CrCu5 [Cmmm] | r2SCAN (remark: doubtful: it includes the strain energy of another functional's geometry) | ΔHf 0.11 eV/atom
HfMnCoPt [Pmmm] | LDA | ΔHf -0.44 eV/atom
Hg2ZnSeTe2 [P3m1] | PBEsol | ΔHf -0.24 eV/atom
CrRu2Rh6 [C2/m] | r2SCAN | ΔHf 0.01 eV/atom
Ga2TeS [P-3m1], P-3m1 order with 17% unlike pairs | LDA | ΔHf -0.45 eV/atom
LuScTa2N4O2 [Fmm2] | PBEsol | ΔHf -1.86 eV/atom
Ru3Zn [Imm2] | MACE-MPA-0 (machine-learned potential) | ΔHf 0.12 eV/atom
Pb2SnZr3O9 [P4/mmm] | MACE-MPA-0 (machine-learned potential) | ΔHf -2.50 eV/atom
Ru8Ag [I4/mmm] | r2SCAN (remark: doubtful: it includes the strain energy of another functional's geometry) | ΔHf 0.24 eV/atom
Cu2GaAsSe4 [I-4] | r2SCAN | ΔHf -0.27 eV/atom
AlSbSe2Te [P3m1] | HSE06+D3(BJ) | ΔHf -0.52 eV/atom
Ru3Cu2Al5 [P2/m] | PBEsol | ΔHf -0.57 eV/atom
C14H18Br2At2N2 [P-1] | r2SCAN | ΔHf -0.18 eV/atom
FeSn2TaO8 [Immm] | HSE06 (remark: not the ground state) | ΔHf -2.03 eV/atom
Al2B2N3As [R3m] | PET-OMAD-S (machine-learned potential) | ΔHf -0.73 eV/atom
CsRbBi3 [Fmmm] | LDA (remark: doubtful: it includes the strain energy of another functional's geometry) | ΔHf -0.33 eV/atom
CaMnCl6 [R-3] | SCAN (remark: doubtful: it includes the strain energy of another functional's geometry) | ΔHf -1.71 eV/atom
SnPt2Se6 [C2/m] | rev-vdW-DF2 | ΔHf -0.38 eV/atom
SrAu5Zn [I-4m2] | r2SCAN+rVV10 (remark: doubtful: it includes the strain energy of another functional's geometry) | ΔHf -0.44 eV/atom
Nb3VPt4Si4 [Pm] | PET-OMat-S (machine-learned potential) | ΔHf -0.78 eV/atom
In4GaB2P7 [Imm2] | PBEsol | ΔHf -0.07 eV/atom
VPtSe2Te2 [P-3m1] | vdW-DF-cx (remark: doubtful: it includes the strain energy of another functional's geometry) | ΔHf -0.33 eV/atom
Co2BiAsS2 [P21] | PBEsol | ΔHf -0.39 eV/atom
ordered SnS1.2Te0.8 [P3m1] | r2SCAN+D3(BJ) | ΔHf -0.32 eV/atom
AgTePSe [R3m] | PET-MAD-S 1.6 (machine-learned potential) | ΔHf 0.14 eV/atom
Sc3Y2Ga2N7 [R3m] | WC (remark: doubtful: it includes the strain energy of another functional's geometry) | ΔHf -1.63 eV/atom
CaMg2S3 [C2/m] | optB88-vdW (remark: doubtful: it includes the strain energy of another functional's geometry) | ΔHf -1.90 eV/atom
Cd2SnZnO4 [Imm2] | MACE-MPA-0 (machine-learned potential) | ΔHf -1.10 eV/atom
rutile titanium dioxide | r2SCAN | ΔHf -3.36 eV/atom [experiment: formation enthalpy = -943.9 kJ/mol, or -3.261 eV/atom (298 K, CODATA review of thermochemical data)]
WCoNiCu [Pmmm] | r2SCAN | ΔHf 0.35 eV/atom
indium selenide chloride [Pmmn] | MACE-MPA-0+D3(BJ) (machine-learned potential) | ΔHf -0.88 eV/atom
Co2Al2Sn [P-3m1] | r2SCAN-L | ΔHf -0.24 eV/atom